Computed values

Co1 Fe1 Ge1 V1 in F-43m, no. 216, -2.25% uniaxial strain parallel to [111] / PBE / calculated bandgap 0.0 eV
TaW6 in I4/mmm, -1.5% biaxial strain in the (001) plane / GFN1-xTB (tight binding) / volume 17 A^3/atom
Ge2 In1 Sb1 Te5 in P3m1, no. 156 / PBE / density of electronic states g(E) within roughly 0.2 eV on either side of the Fermi level 0.325 states/eV per atom
Ga1 Hg1 Te2 in P-6m2, no. 187 / PBE+D3(BJ) / heat of formation 0.0 eV per atom
alpha-cristobalite SiO2 in P41212 / PBE (remark: doubtful: the reference from which the result counts may be unsound) / volume 14 A^3/atom [expt.: volume 14.36 Å³/atom (301 K, diffraction)]
Bi1 Co1 Te1 in P2/m, no. 10 / PBE / calculated bandgap 0.0 eV
Ca1 Fe1 Mn1 P2 in I-4m2, no. 119, (001)-plane biaxial strain: -1% / PBEsol / cell parameter a 3.785 angstrom / unit-cell edge length c 9.756 angstrom / crystallographic density Dx 5.058 g/cm³ / nearest-neighbor distance averaged over all atoms 2.346 angstrom / d_min(P–first shell) 2.183 angstrom / maximum first-shell P–neighbour separation r_max 2.183 angstrom
Sr2CaZr2O7 in I4mm / PBE / effective mass of electrons 0.54 m_0
Co4 N1 V4 in Imm2, no. 44, -3% uniaxial strain parallel to [010] / PBEsol / density of electronic states g(E) within roughly 0.2 eV on either side of the Fermi level 1.212 states/eV per atom / spin polarisation of the electronic states near the Fermi level -9.06 % / maximum site-projected spin moment 0.354 μB / elastic strain energy 3.574 meV atom⁻¹ / uniaxial stress (tension positive) -3.823 GPa
Se6 Sn1 W1 Zr1 in P3m1, no. 156, under 4 GPa pressure / rev-vdW-DF2 / cell parameter a 3.604 angstrom / unit-cell edge length c 17.49 angstrom / crystallographic density Dx 7.324 g/cm³ / nearest-neighbor distance averaged over all atoms 2.628 angstrom / d_min(Zr–first shell) 2.649 angstrom / maximum first-shell Zr–neighbour separation r_max 2.657 angstrom
magnesium plumbide in Fm-3m, no. 225 / EAM (force field) / volume 31 A^3/atom [expt.: volume 26.62 Å³/atom (diffraction)]
N2 Nb1 Ti1 in P4/mmm, no. 123 / WC / density of electronic states g(E) within roughly 0.2 eV on either side of the Fermi level 0.482 states/eV per atom
TiSn3S8 in R-3m / r2SCAN / effective mass of electrons 0.59 m_0
Au1 Li2 Nb1 O4 in P-6m2, no. 187 / MACE-MPA-0 (machine-learned potential) / lowest q = 0 optical phonon frequency ν_opt (minus sign if imaginary) -43.43 cm-1
Li9 Sn4 in P6_3/mmc, no. 194 / PBE / volume 19 A^3/atom
Hf2 N4 Si1 in Pm, no. 6 / revTPSS / calculated bandgap 2.3 eV
SnSi4C5 in R3m / PBEsol / cell parameter a 3.173 angstrom / unit-cell edge length c 39.21 angstrom / crystallographic density Dx 4.241 g/cm³ / nearest-neighbor distance averaged over all atoms 1.902 angstrom
cubic gallium(III) phosphide, (110)-plane biaxial strain: -1% / LDA / effective mass of electrons 0.33 m_0 [expt.: unstrained GaP (F-43m): electron mass 0.35 m_e (298 K)]
delta′-niobium mononitride in P6_3/mmc, no. 194, initial space group P63/mmc / PBE / density of electronic states g(E) within roughly 0.2 eV on either side of the Fermi level 0.205 states/eV per atom / mean Fermi velocity ⟨vF⟩ 4.490 10⁵ m/s / G_Hill 201.2 GPa / VRH-averaged elastic modulus E 498.0 GPa / second-order elastic constant C11 587.9 GPa / second-order elastic constant C12 201.0 GPa [expt.: NbN (hexagonal epsilon-NbN, P63/mmc): shear modulus 200.5 GPa (ceramic, 300 K, ultrasonic interferometry); NbN (ε, hexagonal, P63/mmc): Young's modulus 480 GPa]
CdZnS2 in P3m1, -3% biaxial strain in the (11-20) plane / PET-OMAD-S (machine-learned potential) / lowest q = 0 optical phonon frequency ν_opt (minus sign if imaginary) 46.57 cm-1
Cu1 Ga2 Zr1 in P4/nmm, no. 129 / PBE (remark: doubtful: it includes the strain energy of another functional's geometry) / heat of formation -0.3 eV per atom
Mg1 O2 Zn1 in P4/mmm, no. 123 / HSE06@PBE / calculated bandgap 3.5 eV [expt.: Mg0.5Zn0.5O (alloy): band gap 4.5 eV (film)]
VWS4 in P-6m2 / LDA / net magnetization 0.0 Bohr magnetons per atom
Al1 Ga1 In1 S6 Sc1 in R3, no. 146 / SevenNet-l3i5 (machine-learned potential) / lowest q = 0 optical phonon frequency ν_opt (minus sign if imaginary) 77.70 cm-1
half-Heusler TiCoSb in F-43m / GW (G₀W₀@PBEsol) / calculated bandgap 1.4 eV
fcc copper, under 2.5 GPa pressure / MEAM (force field) / volume 12 A^3/atom [expt.: Cu (Fm-3m) at ambient pressure: volume 11.50 Å³/atom (diffraction)]
MnFePdNi5 in Pmm2 / BLYP / net magnetization 1.2 Bohr magnetons per atom
Cu2 I1 N1 in C2, no. 5 / PET-OMAD-S (machine-learned potential) / G_Hill 12.19 GPa / VRH-averaged elastic modulus E 34.74 GPa / ν_VRH 0.424 / longitudinal wave velocity of the polycrystalline aggregate 4.011 km s⁻¹ / transverse wave speed cT in a polycrystalline solid 1.454 km s⁻¹ / Debye characteristic temperature from elastic data 183.3 K
Cu1 Ru2 in P4/mmm, no. 123, at the lattice parameters of Al2Cu / revPBE / density of electronic states g(E) within roughly 0.2 eV on either side of the Fermi level 1.698 states/eV per atom / mean Fermi velocity ⟨vF⟩ 3.142 10⁵ m/s / spin polarisation of the electronic states near the Fermi level 1.52 % / maximum site-projected spin moment 0.586 μB
Al3 O6 Y1 in R3, no. 146 / MACE-MPA-0 (machine-learned potential) / second-order elastic constant C44 88.62 GPa
N1 Ni3 Zn1 in Pm-3m, no. 221 / BLYP / heat of formation -0.2 eV per atom
Ba2 Hf1 Nb1 O6 in P4/mmm, no. 123 / PBE / electronic DOS g(EF) 0.242 states/eV per atom / G_Hill 95.49 GPa / VRH-averaged elastic modulus E 239.1 GPa / second-order elastic constant C11 310.8 GPa / second-order elastic constant C12 86.38 GPa / second-order elastic constant C13 89.19 GPa